First-principles data

Task: estimate the HSE06 result for ZrTa2C(100) [Cmmm, No. 65] (film thickness 4.8 Å).
Answer: computed E_gap 0.00 eV

Q: What does HSE06 give for MoNiSi [Pnma, No. 62]?
A: The computed E_gap is 0.00 eV.

Task: estimate the PBEsol result for CaRhSi(101) [P4/nmm, No. 129] (film thickness 14.0 Å).
Answer: computed E_gap 0.00 eV

Task: estimate the HSE06 result for ZnSn4(110) [Ccce, No. 68] (film thickness 11.3 Å).
Answer: computed E_gap 0.00 eV

Task: estimate the r2SCAN result for L12 AgCu3(111) (film thickness 6.4 Å).
Answer: computed E_gap 0.00 eV

Task: estimate the HSE06 result for UMoC2(100) [Pnma, No. 62] (film thickness 11.2 Å).
Answer: computed E_gap 0.00 eV

Q: What does HISS give for a 2D sheet of PbSnS2 [P2_1/c, No. 14] (3-layer stack)?
A: The computed E_gap is 1.93 eV.
Measurements on bulk PbSnS2 (Pnma) find an optical gap of 1.05 eV.

Task: estimate the rVV10 result for Mg2Zn3S5(100) [I-4m2, No. 119] (film thickness 7.7 Å).
Answer: computed E_gap 2.54 eV

Q: What does HSE12 give for Ag4Au4Al [Cm, No. 8]?
A: The computed E_gap is 0.00 eV.

Task: estimate the LDA result for Ga4AlPSb4(11-20) [R3m, No. 160] (film thickness 6.4 Å).
Answer: computed E_gap 0.19 eV

Task: estimate the HSE06 result for BaMnP2Se8(10-10) [P-3, No. 147] (film thickness 10.5 Å).
Answer: computed E_gap 0.56 eV

Q: What does HISS give for Ag2SnTe3(010) [Fdd2, No. 43] (film thickness 6.8 Å) (remark: doubtful: the gap is so narrow that the bands may be crossed or inverted)?
A: The computed E_gap is 0.13 eV.
Experiment gives bulk Ag2SnTe3 (phase not stated) a band gap of 0.08 eV (electrical).

Q: What does r2SCAN give for Nb2WTiO8(100) [Cmmm, No. 65] (film thickness 3.4 Å)?
A: The computed E_gap is 0.00 eV.

Q: What does HSE06 give for MgScS2 [R-3m, No. 166]?
A: The computed E_gap is 0.00 eV.

Q: What does PBEsol give for Sc2WBiO8 [Cmmm]?
A: The computed E_gap is 0.00 eV.

Task: estimate the HSE06 result for Tl4ZrTe4(110) [C2/m, No. 12] (film thickness 16.2 Å).
Answer: computed E_gap 1.25 eV

Task: estimate the LDA result for the (110) surface of NiAg8 [I4/mmm] (6.0 Å film).
Answer: computed E_gap 0.00 eV

Task: estimate the PBEsol result for Ta4Mo3(11-20) [R3m, No. 160] (film thickness 6.8 Å).
Answer: computed E_gap 0.00 eV

Q: What does HSE06 give for Ti4VGe3 [I4/mcm, No. 140]?
A: The computed E_gap is 0.00 eV.

Q: What does r²SCAN-L give for Ba4AgP [P2/m]?
A: The computed E_gap is 0.00 eV.

Task: estimate the HSE06 result for AgAuSn(110) [F-43m, No. 216] (film thickness 9.0 Å).
Answer: computed E_gap 0.00 eV

Q: What does HISS give for pyrite LiO2(001) (film thickness 4.8 Å)?
A: The computed E_gap is 0.00 eV.

Q: What does r²SCAN+D3(BJ) give for Bi2TeSe2 [Cm, No. 8]?
A: The computed E_gap is 0.47 eV.
When Bi2TeSe2 (alloy, R-3m) is measured, the band gap is 0.25 eV (ARPES at 10-80 K).

Q: What does HSE06 give for Tl2GeF6(11-20) [P-3m1, No. 164] (film thickness 5.8 Å)?
A: The computed E_gap is 5.89 eV.